Calculated properties

HSE12s run on AgCu2Pt (space group P2/m) finished: theoretical VBM–CBM gap = 0.00 eV
HISS run on Ag5Al3 (space group C2/m) finished: theoretical VBM–CBM gap = 0.00 eV
GW (G0W0 from r2SCAN) run on C2H4N2S2 (space group P21/c) finished: theoretical VBM–CBM gap = 4.03 eV
HSE run on BiGeSbTe4 (space group Cm) finished: theoretical VBM–CBM gap = 0.54 eV [measured: BiGeSbTe4 (trigonal, R-3m): band gap = 0.2 eV]
revTPSS run on ZrCo2As2 (space group P-3m1) finished: theoretical VBM–CBM gap = 0.00 eV
optB88-vdW run on MoPt2Se5Te (space group Cm) (remark: doubtful: the gap is so narrow that the bands may be crossed or inverted) finished: theoretical VBM–CBM gap = 0.13 eV
r²SCAN run on BrCu2I, two-dimensional (2D) nanosheet finished: theoretical VBM–CBM gap = 2.04 eV
HSE run on Ba2PtNiZn6 (space group Fm-3m) finished: theoretical VBM–CBM gap = 0.00 eV
LDA run on C8H20AuF6N4P (space group C2/m), at 4 GPa finished: theoretical VBM–CBM gap = 3.12 eV
HSE run on Cd6Co (space group R-3) finished: theoretical VBM–CBM gap = 0.00 eV
PBEsol+DMFT run on TaRhAu (space group I4mm) finished: theoretical VBM–CBM gap = 0.00 eV
GGA-PBEsol run on MgPb2Te4Zn (space group P3m1) finished: theoretical VBM–CBM gap = 0.66 eV
HSE run on F3Sc (space group P63/mmc) finished: theoretical VBM–CBM gap = 7.24 eV
SCAN run on LaPd2Al2 (space group P4/nmm) finished: theoretical VBM–CBM gap = 0.00 eV
r²SCAN run on AsIn6Sb5 (space group Pmm2), using the Ga6AsSb5 cell parameters finished: theoretical VBM–CBM gap = 0.71 eV
HSE06+D3(BJ) run on In2S3Sb2Te3 (space group P2/m), using the Bi2Sb2S3Te3 cell parameters finished: theoretical VBM–CBM gap = 0.00 eV
HSE run on Cd2Pb4S3Se3 (space group P1), using the Cd2Hg4Se3S3 cell parameters finished: theoretical VBM–CBM gap = 1.79 eV
GGA-PBEsol run on Ga3Al4P6Sb (space group R3m), on the lattice of Ga3Al4P6As finished: theoretical VBM–CBM gap = 0.00 eV
SCAN0 run on CsF6I (space group R-3m) finished: theoretical VBM–CBM gap = 6.24 eV
r²SCAN run on B2Ta3 (space group P4/mbm), uniaxial strain ε = +1.5% along [100] finished: theoretical VBM–CBM gap = 0.00 eV
HSE run on BiCoO3 (space group Pm-3m) finished: theoretical VBM–CBM gap = 2.07 eV [measured: BiCoO3 (tetragonal perovskite, P4mm): band gap = 1.7 eV (powder, soft X-ray emission and absorption)]
HSE06+D3 run on C6H7N3OS (space group P21/c), at 4 GPa finished: theoretical VBM–CBM gap = 3.10 eV
GGA-PBEsol run on Bi2CuFS3 (space group P21/m), uniaxially strained by +2% along [010], zero transverse strain (remark: doubtful: the gap is so narrow that the bands may be crossed or inverted) finished: theoretical VBM–CBM gap = 0.02 eV
HSE run on CuMg3O4 (space group R-3m), on the lattice of CdMg3O4 finished: theoretical VBM–CBM gap = 0.00 eV